Simulation summary

When SrMg2H6 in P4/mmm (under 16 GPa) is calculated with N12, the volume is 9.7 Å³/atom.
When PbZnSeTe in Cc is calculated with LDA (remark: doubtful), the mean electron effective mass is 0.28 m_e.
When K2V2Br5Cl in Amm2 is calculated with r²SCAN (remark: not the ground state; without LO-TO splitting), the highest zone-center phonon frequency is 298 cm-1.
When CsKNa2Te2 in P4mm is calculated with PET-OMat-S (machine-learned potential), the lowest optical phonon at the zone centre (negative if imaginary) is 48.69 cm⁻¹.
We ran rev-vdW-DF2 on Sc3C2 in P-3m1 (under 15 GPa) and found that its lowest optical phonon at the zone centre (negative if imaginary) is 191.7 cm⁻¹.
We ran r2SCAN+rVV10+SOC on PbCdS2 in Amm2 and found that its formation energy is -0.54 eV/atom.
When Cd5ZnSe2Te4 in P3m1 is calculated with r²SCAN, the volume is 31.9 Å³/atom.
When La2AlNiO6 in C2/m is calculated with SevenNet-0 (machine-learned potential), the volume is 11.5 Å³/atom.
We ran PBEsol on Ta2WVC2 in Pm and found that its density of states within about 0.2 eV of the Fermi level is 0.402 states/eV per atom, its shear modulus (Hill average) is 150.4 GPa, its Young's modulus (Hill average) is 381.4 GPa, its Drude plasma energy (mean over directions) is 4.220 eV, its resistivity times mean free path, ρλ (mean over directions) is 13.70 10⁻¹⁶ Ω m² and its Poisson's ratio (Hill average) is 0.268.
We ran HSE06 on BaAlAu2Zn in I-4m2 and found that its lowest optical phonon at the zone centre (negative if imaginary) is 58.36 cm⁻¹.
When ilmenite-type ZnGeO3 in R-3 is calculated with PBEsol, the lowest optical phonon at the zone centre (negative if imaginary) is 125.8 cm⁻¹, the mean electronic relative permittivity is 4.466 and the long-wavelength refractive index (mean over directions) is 2.113.
When ScRhNiIn in Imm2 is calculated with r²SCAN, the volume is 15.8 Å³/atom.
We ran PBEsol on Zr4AgZn in P4/mmm and found that its lowest optical phonon at the zone centre (negative if imaginary) is 83.48 cm⁻¹, its resistivity from phonons at 300 K (in the basal plane) is 52.54 μΩ cm, its resistivity from phonons at 300 K (along c) is 65.04 μΩ cm, its electron-phonon coupling constant λ is 0.621 and its electrons' mean free path at 300 K is 2.783 nm.
When D03 Fe3Ge is calculated with r2SCAN+rVV10, the volume is 11.8 Å³/atom. Experiment gives Fe3Ge (P63/mmc) a volume of 12.21 Å³/atom (diffraction).
We ran r²SCAN on ScAgIn2 in Fm-3m (remark: without LO-TO splitting) and found that its highest zone-center phonon frequency is 189 cm-1.
When CrMn2Ga in Fm-3m ((001) biaxial strain, ε = +2.4%) is calculated with r²SCAN (remark: doubtful: the run may have ended in a false, metastable or unconverged electronic or spin state; without LO-TO splitting), the highest zone-center phonon frequency is 248 cm-1.
When LaCoAl5 in P4/mmm (under 3 GPa) is calculated with HSE06, the volume is 17.8 Å³/atom.
We ran PET-OMAD-S (machine-learned potential) on Ir2Ni in Immm (remark: without LO-TO splitting) and found that its highest zone-center phonon frequency is 224 cm-1.
When Pt8NiPd in P4/m ((001) biaxial strain, ε = +1.6%) is calculated with PBEsol, the density of states within about 0.2 eV of the Fermi level is 1.715 states/eV per atom, the spin polarisation near the Fermi level is -16.30 %, the largest spin moment on one atom is 0.667 μB, the energy relative to the unstrained cell is 5.532 meV/atom and the mean in-plane stress, positive in tension is 3.508 GPa.
When SnCdS2 in P-3m1 is calculated with r²SCAN, the hole mass (harmonic mean over directions) is 0.505 m_e.
When Cs2CaH2F2 in I4/mmm (under 2 GPa) is calculated with PBE0+SOC, the volume is 21.3 Å³/atom.
We ran PBEsol on ScGa5N6 in P-4m2 and found that its lowest optical phonon at the zone centre (negative if imaginary) is 86.94 cm⁻¹, its mean lattice thermal conductivity at 300 K is 72.60 W/(m K), its lattice thermal conductivity across the c axis at 300 K is 89.41 W/(m K), its lattice thermal conductivity along the c axis at 300 K is 38.99 W/(m K), its mean lattice thermal conductivity at 300 K with a single isotope of each element is 80.39 W/(m K) and its mean electronic relative permittivity is 6.220.
When BaSr2Bi2 in P-3m1 is calculated with r²SCAN (remark: doubtful: two programs disagree under PBEsol), the mean electron effective mass is 0.14 m_e.
We ran HSEsol on MgCu4S3Te2 in R3m and found that its volume is 20.5 Å³/atom.
When K4H2ClBr in P2/m is calculated with PET-OMat-S (machine-learned potential) (remark: without LO-TO splitting), the highest zone-center phonon frequency is 577 cm-1.
When Ga4NAs2Sb in I-42m (at 1 GPa) is calculated with r²SCAN, the lowest optical phonon at the zone centre (negative if imaginary) is 84.64 cm⁻¹.
We ran HSE06+BSE on CaGe4O9 in C2 ((010) biaxial strain, ε = +0.5%) and found that its refractive index at 589 nm with excitons is 1.879.
When Sc2IrCu in Immm is calculated with LDA, the computed band gap is 0.00 eV.
When Ru3Zn in P-6m2 ((10-10) biaxial strain, ε = +2%) is calculated with HISS, the computed band gap is 0.00 eV.
When MnOsSi4 in P4/mmm is calculated with r²SCAN, the formation energy is -0.19 eV/atom.
We ran HSE06 on Ba2RuInO6 in Fm-3m ((111) biaxial strain, ε = +1%) (remark: not the ground state) and found that its largest spin moment on one atom is 1.835 μB, its energy relative to the unstrained cell is 2.497 meV/atom and its mean in-plane stress, positive in tension is 2.881 GPa.
When K3Rh3TeSe5 in Cm is calculated with PBEsol, the volume is 23.1 Å³/atom.